AlN in Fm-3m, -1% biaxial strain in the (001) plane by GGA-PBE → cell volume per atom 8.3 Å^3/atom [lab value: unstrained AlN (P63mc): volume 10.43 Å³/atom (diffraction)]
PbGe7 in P3m1, #156 by GFN1-xTB (tight binding) → cell volume per atom 26.2 Å^3/atom
BeO in P4_2/mnm, #136, +1% biaxial strain parallel to (001) by GGA-PBEsol → cell volume per atom 7.3 Å^3/atom [lab value: unstrained BeO (P42/mnm): volume 6.97 Å³/atom (diffraction)]
B2 CuZr, +1.5% biaxial strain parallel to (001) by CHGNet 0.3.0 (machine-learned potential) → cell volume per atom 17.7 Å^3/atom